Calculated properties

With r²SCAN, we obtain for La3MoO6 in R-3 (remark: not the ground state) a largest local spin magnetic moment μ_spin of 2.014 Bohr magnetons.
Calculations on Rb4TiVF10 in C2/m with GAM yield a largest local spin magnetic moment μ_spin of 2.188 Bohr magnetons.
With GGA-PBEsol, we obtain for Mn substituting for Mg (Mn_Mg) in wolframite-type MgWO4 (on 1 of 4 sublattice sites) (remark: doubtful: differences from other cells or methods may come from unequal k-meshes, smearings or other settings) a largest local spin magnetic moment μ_spin of 4.045 Bohr magnetons.
With HSE12, we obtain for the (111) surface of Rb2ReI6 in Fm-3m (19.4 Å film) (remark: not the ground state) a largest local spin magnetic moment μ_spin of 2.468 Bohr magnetons.
With HSE, we obtain for Co2Pd3Ni in Cm (remark: doubtful: the cells may be in different spin or electronic states, so their differences needn't come from the stated change) a largest local spin magnetic moment μ_spin of 2.371 Bohr magnetons.
Calculations on a neutral Ga vacancy (site 1 of 2) in In5Ga2PSb6 in Cm (42-atom cell) with SCAN yield a largest local spin magnetic moment μ_spin of 0.113 Bohr magnetons.
With BEEF-vdW, we obtain for the (100) surface plane of NdB3O6 in C2/c (7.9 Å thick film) a largest local spin magnetic moment μ_spin of 2.846 Bohr magnetons.
With GGA-PBEsol, we obtain for Rb4IrO4 in C2/m a largest local spin magnetic moment μ_spin of 1.275 Bohr magnetons.
Calculations on a 2D sheet of ZrV2SnSe8 in C2 (2-layer stack) with r²SCAN yield a largest local spin magnetic moment μ_spin of 1.359 Bohr magnetons.
With r²SCAN, we obtain for Ba2MnS3 in Pnma (remark: not the ground state) a largest local spin magnetic moment μ_spin of 4.296 Bohr magnetons. In the lab, it shows an ordered moment of 3.38 μB (orthorhombic Pnma, single crystal, for Mn, 4 K, single-crystal neutron diffraction).
Calculations on La3SmN4 in Pm-3m with HISS (remark: doubtful: the run may have ended in a false, metastable or unconverged electronic or spin state) yield a largest local spin magnetic moment μ_spin of 5.109 Bohr magnetons.
Calculations on P substituting for O (P_O) in AlNbO4 in F-43m (on 1 of 16 sublattice sites) with AM05 (remark: doubtful: differences from other cells or methods may come from unequal k-meshes, smearings or other settings) yield a largest local spin magnetic moment μ_spin of 0.373 Bohr magnetons.